Calculated properties

## GaIn2As2Sb (Cm)
HISS results
theoretical direct gap Eg,dir: 0.447 eV

## MgTe (R-3m), -1% uniaxial strain along [11-20]
vdW-DF results
theoretical direct gap Eg,dir: 2.434 eV
experiment: unstrained MgTe (F-43m): band gap = 3.6 eV